When HfSnSi2O8 [No. 119] (ε_biax = -1% in the (110) plane) is calculated with SevenNet-l3i5 (machine-learned potential), the V/N is 10.9 Å³/atom. We ran GGA-PBEsol on Hg5S4Se [No. 119] and found that its formation energy is -0.18 eV per atom. When hexagonal diamond Si (ε_biax = +4.5% in the (0001) plane) is calculated with SCC-DFTB (tight binding), the lowest zone-centre optic mode frequency (negative when imaginary) is 127.3 1/cm. We ran GGA-PBEsol on rocksalt PbTe [No. 225] (ε_[001] = +1.2%, uniaxial) and found that its V/N is 33.7 Å³/atom. As measured, unstrained PbTe (Fm-3m) has a volume of 33.61 Å³/atom (298 K, diffraction). When In2NAs [No. 31] (in the unit cell of In2NSb) is calculated with r²SCAN, the average nearest-neighbor distance ⟨dNN⟩ is 2.352 angstrom and the mean distance between the arsenic site and the 7 closest atoms is 3.161 angstrom. We ran PET-OMAD-S+D3(BJ) (machine-learned potential) on CuAu-ordered AlGaAs2 [No. 115] (uniaxial [100] strain of +1%, laterally clamped) and found that its strain energy is 0.884 meV/atom and its tension-positive uniaxial stress is 1.260 GPa. When a two-dimensional structure of HfSSe is calculated with GGA-PBE, the lowest zone-centre optic mode frequency (negative when imaginary) is 105.1 1/cm. When wurtzite ZnS (ε_biax = +1% in the (0001) plane) is calculated with GGA-PBE, the strain energy is 1.523 meV/atom and the average in-plane normal stress (+ tensile, − compressive) is 1.384 GPa. We ran GGA-PBEsol on HfTiO4 [No. 30] (ε_biax = -2.4% in the (001) plane) and found that its calculated energy gap is 3.18 eV. Experiment gives HfTiO4 (orthorhombic, Pbcn) an optical gap of 3.42 eV (film, annealed, indirect allowed transition, XPS Hf:Ti 0.38:0.62, optical absorption). We ran HSE on a two-dimensional structure of WS2 (+1% uniaxial strain along the shortest lattice vector, other dimensions fixed) and found that its calculated energy gap is 2.19 eV. We ran CHGNet 0.3.0 (machine-learned potential) on LiGaGe [No. 186] (ε_biax = -2% in the (0001) plane) and found that its V/N is 18.4 Å³/atom. Measurements on unstrained LiGaGe (P63mc) find a volume of 17.07 Å³/atom (diffraction). We ran MACE-MPA-0 (machine-learned potential) on MgZnSc4Se8 [F-43m] (-2% biaxial strain in the (001) plane) and found that its V/N is 24.5 Å³/atom. We ran GGA-PBE on Lu4NiP [No. 124] and found that its formation energy is -0.59 eV per atom. When hexagonal La2O3 (ε_biax = +3% in the (0001) plane) is calculated with PBE+D3(BJ), the V/N is 16.7 Å³/atom. Experiment gives unstrained La2O3 (Ia-3) a volume of 18.62 Å³/atom (diffraction). When In2GaAsSb2 [No. 44] (ε_[010] = +2.25%, uniaxial) is calculated with GGA-PBE, the V/N is 32.3 Å³/atom. We ran GGA-PBEsol on GeSi2O6 [No. 21] (ε_biax = -1.5% in the (001) plane) and found that its cell parameter a is 5.066 angstrom, its lattice parameter b is 8.913 angstrom, its c lattice constant is 5.773 angstrom, its density is 2.864 g/cm³, its average nearest-neighbor distance ⟨dNN⟩ is 1.627 angstrom and its shortest Si–neighbor distance in the first coordination shell is 1.611 angstrom. When K4HgP2 [R-3m] is calculated with r²SCAN (remark: doubtful: it includes the strain energy of another functional's geometry), the formation energy is -0.50 eV per atom. We ran GFN1-xTB (tight binding) on 2H-WSe2 (ε_biax = -1.5% in the (0001) plane) and found that its V/N is 18.4 Å³/atom. Measurements on unstrained WSe2 (P63/mmc) find a volume of 20.15 Å³/atom (diffraction). We ran PET-OMat-S (machine-learned potential) on Ga4N2PAs [No. 6] and found that its formation energy is -0.14 eV per atom. When CdB2HfO6 [R-3] (+2.4% biaxial strain in the (0001) plane) is calculated with GGA-PBEsol, the cell parameter a is 5.018 angstrom, the c lattice constant is 15.13 angstrom, the density is 6.167 g/cm³, the average nearest-neighbor distance ⟨dNN⟩ is 1.556 angstrom, the shortest Cd–neighbor distance in the first coordination shell is 2.361 angstrom and the distance from Cd to its farthest first-shell neighbor is 2.361 angstrom. We ran PET-OMAD-S (machine-learned potential) on WSO6 [P4/mmm] and found that its V/N is 11.9 Å³/atom. When L12 ScAl3 is calculated with r²SCAN, the near-Fermi-level density of states (DOS, window half-width ≈ 0.2 eV) is 0.288 states/eV per atom and the mean Fermi speed is 8.163 10⁵ m/s. When NdAuPb [P63/mmc] is calculated with r2SCAN+D3(BJ), the near-Fermi-level density of states (DOS, window half-width ≈ 0.2 eV) is 1.772 states/eV per atom, the spin polarization near the Fermi level is 80.00 % and the largest single-site spin moment (m_max) is 3.188 μ_B. When WP [No. 187] is calculated with GGA-PBE, the formation energy is -0.41 eV per atom.